We ran HSE06-D3(BJ)//r²SCAN+rVV10 with a ωB97M-V cluster correction on the reaction SiH2Cl2(g) → SiHCl2* + H* (dissociative adsorption) at the two atoms of one dimer (bare Si and bare Si) on otherwise H-covered Si(001)-2×1 (2.36 nm² cell) (remark: r2SCAN+rVV10 missed its lab check on barriers) and found that its activation barrier from the adsorbed state is 0.17 eV, its apparent barrier referenced to separated reactants is -0.23 eV, its reverse activation barrier E_a(rev) is 2.31 eV and its overall barrier height, largest energy difference between any state and a later, higher one is 0.17 eV.
When the aqueous cleavage of the Ti-N bond of Ti(OH)3-NHTi(OH)3 (a cluster model of the oxidised surface of a nitride of Ti) by NH2OH (by its O) (pathway with the entering group first bound to the metal, at 1 M etchant with 3 more explicit waters) is calculated with ωB97M-V/SMD//B3LYP-D4 (remark: this method missed its lab check; rough, as its top isn't a saddle; the metal has fewer neighbors than in many solids, so may react far more easily than its film; the metal may hold too few waters; ωB97M-V's barriers on metals are below measured ones; forms with a further bridge, which can be much lower, were left out), the activation free energy at 25 °C (largest rise from the reactants or any earlier minimum) is 32.3 kJ/mol and the log10 of the pseudo-first-order Eyring rate constant per bond in s⁻¹ at 25 °C and 1 mol/L etchant is 7.1.
When an Au dopant on a Si site (AuSi) in quartz (silicon(IV) oxide) in P3_221 (M_tot = 1 μ_B at q = 0, M_tot = 0 μ_B at q = -1) is calculated with hybrid DFT (HSE06) (remark: the carrier changes its orbital on the way; such barriers missed their lab check, and real ones can be far lower), the Marcus barrier for hole capture in charge state -1 is 0.39 eV.
We ran binary-encounter-Bethe (BEB) theory on Hartree-Fock orbitals with an ωB97M-V threshold on gaseous Sn(SiMe3)Cl3 (name: trichloro(trimethylsilyl)tin) (remark: not checked against measurements) and found that its total ionization cross section at an incident electron energy of 70 eV is 23.7 Å², its total ionization cross section at an incident electron energy of 100 eV is 22.7 Å², its total ionization cross section at an incident electron energy of 200 eV is 17.5 Å², its total ionization cross section at an incident electron energy of 500 eV is 10.0 Å² and its total ionization cross section at an incident electron energy of 1000 eV is 6.00 Å².
When a freestanding (-101)-oriented monoclinic ZrO2 (P21/c) thin film with a thickness of 8 cation layers (under +1.5% biaxial strain, clean surfaces) is calculated with r²SCAN+rVV10 (remark: not checked against measurements), the CN_eff (cation layer 1 from the surface, two-face average) is 4.8, the CN_eff (cation layer 2 from the surface, two-face average) is 6.7, the CN_eff (cation layer 3 from the surface, two-face average) is 7.0 and the CN_eff (cation layer 4 from the surface, two-face average) is 6.7.
When a (011)-oriented iridium monosilicide surface in Pnma (outer planes as cut: Si2/Ir2/Ir2/Si2 at depths of 0.0/0.8/1.1/1.8 Å, axes: 5.6 × 3.3 × 6.3 Å) is calculated with optB88-vdW//rev-vdW-DF2 (remark: not checked against measurements), the workfunction is 5.0 eV. Experimentally, IrSi (Pnma) has a work function of 5.08 eV (photoemission in UHV).
When I in place of one Al atom 5.5 Å below the Al-terminated γ-TiAl(110) surface (indices of the four-atom cell) is calculated with RPBE on rescaled rev-vdW-DF2 geometries (remark: the same calculation in rev-vdW-DF2 missed its lab check on pure metals), the substitutional formation energy E_f (μ_I from gaseous HI minus 1/2 H2, μ_Al from bulk solid Al) is 2.98 eV.
When F on O's site in amorphous In-Ga oxide (In:Ga = 3:1) (at an O site originally bonded to Ga at 1.84 Å, Ga at 1.88 Å, In at 2.18 Å) is calculated with DFT (r2SCAN) (remark: a learned potential made the glass; not checked against measurements; one site in one model; in a larger cell the conduction band may take its electrons), the (+1/-1) transition level below the conduction band is -0.94 eV.